{"formula": "STeW", "sg": "P-6m2", "case": "Vac_S^{×}, 24-atom supercell", "xc": "PBE+D3(BJ)", "remark": "doubtful", "total spin moment per cell [μ_B]": 0.231, "maximum site-projected spin moment [μ_B]": 0.063}
{"formula": "tantalum hemicarbide", "case": "(11-20)-oriented film, approximately 8 Å thick, with Hf on the outermost Ta sites", "xc": "LDA", "near-Fermi-level density of states (DOS, window half-width ≈ 0.2 eV) [states/eV per atom]": 0.899}
{"formula": "Al4CuNiW2", "sg": "P4/mmm", "xc": "MACE-MPA-0 (machine-learned potential)", "E_form [eV per atom]": -0.05}
{"formula": "Ba2O8Si2Zr", "sg": "P4bm", "xc": "LDA", "cell volume per atom [Å^3/atom]": 14.7}
{"formula": "(11-20)-oriented C5Ge surface", "sg": "P3m1", "case": "6.9 Å thick layer", "xc": "PBEsol", "workfunction [eV]": 5.04}
{"formula": "Al3As2P", "sg": "Imm2", "xc": "HSE06@PBE", "computed band gap E_g [eV]": 2.13}
{"formula": "hcp Ca", "sg": "P63/mmc", "xc": "PET-OMAD-S (machine-learned potential)", "cell volume per atom [Å^3/atom]": 40.6, "measured": "Ca (Fm-3m): volume 43.93 Å³/atom (298 K, diffraction)"}
{"formula": "GaInSeTe", "sg": "P-6m2", "case": "Bi_Se, dopant: Bi, 25%", "xc": "r2SCAN+rVV10", "remark": "doubtful", "total spin moment per cell [μ_B]": 0.306, "maximum site-projected spin moment [μ_B]": 0.137}
{"formula": "antimony selenoiodide", "sg": "Pnma", "xc": "RPBE", "computed band gap E_g [eV]": 1.14, "measured": "band gap 1.71 eV"}
{"formula": "AlGaInP3", "sg": "Cm", "xc": "GFN1-xTB (tight binding)", "cell volume per atom [Å^3/atom]": 23.1}
{"formula": "chalcopyrite silver indium telluride", "xc": "HSE06@PBE", "computed band gap E_g [eV]": 0.96, "measured": "band gap 0.97 eV (chalcopyrite, 300 K)"}
{"formula": "Br3Cd2Cl", "case": "two-dimensional (2D) nanosheet", "xc": "PBE+D3", "computed band gap E_g [eV]": 3.35}
{"formula": "Li3TlTe3", "sg": "Pm-3m", "case": "Hg substituting for Tl, 1 in 4", "xc": "revTPSS", "remark": "doubtful: the average over energy may be far from the value at the Fermi level itself, and can even change the other way", "near-Fermi-level density of states (DOS, window half-width ≈ 0.4 eV) [states/eV per atom]": 0.363}
{"formula": "MoSSe", "sg": "P3m1", "case": "sheet, 3 layers", "xc": "LDA", "remark": "doubtful", "electron affinity χ [eV]": 4.13}
{"formula": "WMoO6", "sg": "Amm2", "xc": "HSE06@PBE", "computed widest band gap in the vicinity of the Fermi level [eV]": 1.821, "computed energy gap between occupied and unoccupied states [eV]": 1.821}
{"formula": "GeO4Sn", "sg": "Pmn21", "case": "Vac_O^{×} (next to 3 Ge), 24-site supercell, all Δμ = 0 relative to the elemental phases", "xc": "PBE", "remark": "doubtful: it includes the strain energy of another functional's geometry", "formation enthalpy [eV]": 4.24}